First-principles data

Within DFT-PBE, the (11-20) facet of Ag2F (P-3m1) (7.2 Å film) is found to have a work function of 4.3 eV.
An In_Si center in β-tin Si (I4_1/amd) (2.08% In) was studied in GFN1-xTB (tight binding), where its density of states within about 0.4 eV of the Fermi level equals 0.520 states/eV per atom.
K3PtO2 (P42/mnm) was studied in DFT-PBE (remark: doubtful), where its density of states within about 0.4 eV of the Fermi level equals 0.744 states/eV per atom.
Within DFT-PBE, the (0001) facet of dhcp Al (16.6 Å film) is found to have a density of states within about 0.2 eV of the Fermi level of 0.427 states/eV per atom.
AlB2As2P (P3m1) was studied in DFT-PBEsol, where its density of states within about 0.4 eV of the Fermi level equals 0.118 states/eV per atom.
The (11-20) facet of AgIn (P-6m2) (4.9 Å film) was studied in WC, where its density of states within about 0.2 eV of the Fermi level equals 0.593 states/eV per atom.
Within DFT (LDA), the (11-20) facet of TaWN2 (P-6m2) (4.4 Å film) (remark: doubtful: it includes the strain energy of another functional's geometry) is found to have a surface energy of 3.1 J/m².
The (100) facet of Hf4CN2 (I4/mmm) (6.7 Å film) was studied in DFT (LDA), where its density of states within about 0.2 eV of the Fermi level equals 0.465 states/eV per atom.
Measurements on Cu (phase not stated) find a work function of 4.65 eV (polycrystal or average over low-index faces). The (0001) facet of hcp Cu (8.3 Å film) was studied in DFT (r2SCAN), where its work function equals 4.9 eV.
Sr2CaMgF8 (I4/mmm) was studied in PBE0, where its calculated band gap equals 9.0 eV.
The (010) facet of ordered ZnS0.25Se0.25Te0.5 (Cm) (10.4 Å film) was studied in Stillinger-Weber (force field), where its surface energy equals 0.8 J/m².
Within PBE+D3(BJ), Hf2ZrSe6 (C2/m) is found to have a formation energy of -1.3 eV per atom.
Experiment gives Lu2CoGa8 (P4/mmm) a = 4.181, c = 10.903 Å (tetragonal Ho2CoGa8 type, powder XRD). Lu2CoGa8 (P4/mmm) was studied in DFT-PBE, where its lattice constant a equals 4.201 Å and its lattice constant c equals 10.98 Å.
Within HSEsol, a 2D slab of HfZrSeS3O2 (remark: doubtful) is found to have an electron affinity of 3.6 eV.
ordered In0.75Ga0.25P0.5Sb0.5 (Fmm2) was studied in PET-MAD-S 1.6 (machine-learned potential), where its longitudinal speed of sound in a polycrystal equals 4.158 km/s, its transverse speed of sound in a polycrystal equals 2.280 km/s and its elastic Debye temperature equals 247.7 K.
Within DFT-PBE, a Cd_Fe center in KFeTe2 (C2/c) (under +3% of biaxial strain in the (010) plane, 1 in 8) is found to have a lattice constant a of 8.035 Å, a lattice constant b of 12.43 Å, a lattice constant c of 6.110 Å, a mean distance from the doped site to its 4 nearest neighbours of 2.830 Å and a change in volume per atom of -0.141 %.
ordered PtSe0.5S0.5Te (P3m1) was studied in r2SCAN+D3(BJ), where its density equals 9.660 g/cm³, its mean distance to the nearest neighbour equals 2.581 Å, its mean distance from S to its 3 nearest neighbours equals 2.489 Å and its mean distance from Se to its 3 nearest neighbours equals 2.538 Å.
Within PET-OMat-S (machine-learned potential), the (110) facet of LaPtGe (I4_1md) (7.6 Å film) is found to have a surface energy of 0.9 J/m².
The (0001) facet of Li3Ga2 (R-3m) (9.2 Å film) was studied in DFT-PBE, where its work function equals 4.2 eV.
Within DFT-PBEsol, Sn2PbO4 (P4_2/mbc) is found to have a density of 6.808 g/cm³, a mean distance to the nearest neighbour of 2.162 Å, a lattice constant a of 8.727 Å, a lattice constant c of 6.515 Å, a mean distance from Pb to its 3 nearest neighbours of 2.180 Å and a mean distance from Sn to its 3 nearest neighbours of 2.171 Å.
Within DFT-PBEsol, a neutral Vac_Al center (site 2 of 5) in GaAl5P3As3 (P3m1) (48-atom cell) (remark: doubtful: the moment doesn't fit the electron count, so bands are partly filled on this k-mesh) is found to have a net spin moment of the cell of 1.165 μB and a largest spin moment on one atom of 0.161 μB.
Measurements on Cd0.25Zn0.75S (alloy, P63mc) find a band gap of 3.2 eV (film, optical absorption). Within HSE06@PBE, the (11-20) facet of ordered Cd0.25Zn0.75S (P3m1) (9.8 Å film) is found to have a calculated band gap of 3.2 eV.
Within MACE-MPA-0 (machine-learned potential), LuAlO3 (R3c) is found to have a volume of 10 Å³ per atom.
A Zn_Al center in ordered Ga0.5Al0.5P0.5Sb0.5 (R3m) (1 in 7) was studied in PET-OMAD-S (machine-learned potential), where its substitution energy equals 0.4 eV.